Calculated properties

Formula; Space group; System; Theory; Remark; Theoretical band gap [eV]; measured
RhBa4P; C2/m; +1.6% biaxial (001) strain at constant perpendicular cell length; DFT (PBEsol); -; 0.00; -
BiSbS4; P-1; -; evGW@r2SCAN; doubtful: the step to a band edge, which was taken from another method's bands, may not hold here; 1.22; -
Cs3H2F; Cmcm; -; evGW0@r2SCAN; -; 5.37; -
PbGeSeO6; P312; at the lattice parameters of PbGeTeO6; DD-RSH-CAM; -; 3.49; -
HgCd3S4; R3m; +3% equibiaxial strain in (11-20); MN15; -; 2.53; -
GaInN2; P-3m1; -; HSE06 hybrid DFT; -; 1.55; In0.5Ga0.5N (alloy, wurtzite, P63mc): band gap = 1.75 eV (film, 295 K, optical absorption)
Al2Ru3B2; Cmmm; -; HSE06 hybrid DFT; -; 0.00; -
Pt2TiLaGe2; P-3m1; at the lattice parameters of LaTiNi2Ge2; r2SCAN meta-GGA; -; 0.00; -
Cu4Zn2Ir; R3m; -; HSE06 hybrid DFT; -; 0.00; -
rock salt rubidium chloride; Fm-3m; -; GW (G0W0@PBE); -; 7.84; band gap = 8.5 eV (rock salt, mostly low-temperature values)
C18H12P4; P-1; at a pressure of 1 GPa; HSE06+D3; -; 1.16; -
cobalt tetraborate; Cmcm; treated as non-magnetic; HSE06 hybrid DFT; -; 0.00; -
Ti2Ag5; I4/mmm; -0.75% uniaxial strain along [100]; DFT (PBEsol); -; 0.00; -
CoRuGe2Si2; R-3m; -; WC; -; 0.00; -
Al6Ag2CoRu; P3m1; at the lattice parameters of RuCoCu2Al6; HSE12; -; 0.00; -
C2I4O2Pt2; C2/c; -2.25% biaxial (001) strain at constant perpendicular cell length; r2SCANh; -; 2.41; -
Cr6Al2GaB6; C2/m; +3% biaxial strain in the (100) plane; OFR2; -; 0.00; -
Pb2SSe; -; atomically thin sheet, biaxial strain ε_∥ = +0.8%; HSEsol; -; 1.87; -
SnInNi2; Ama2; at a pressure of 4 GPa; HSE06 hybrid DFT; -; 0.00; -
TiTa2Ge3C6; P3m1; -; r2SCAN meta-GGA; -; 0.00; -
Al4ZnP4S; R3m; -; DFT (PBEsol); -; 1.45; -
Ni4GaSn2Sb; I4/mmm; -; PBEsol+DMFT; -; 0.00; -
Na2SiSe3; Cmc2_1; -; M08-HX; -; 5.11; -
xenon; Fm-3m; at a pressure of 2 GPa; HSE06+D3; -; 7.53; Xe (solid, Fm-3m) at ambient pressure: band gap = 9.3 eV (55 K)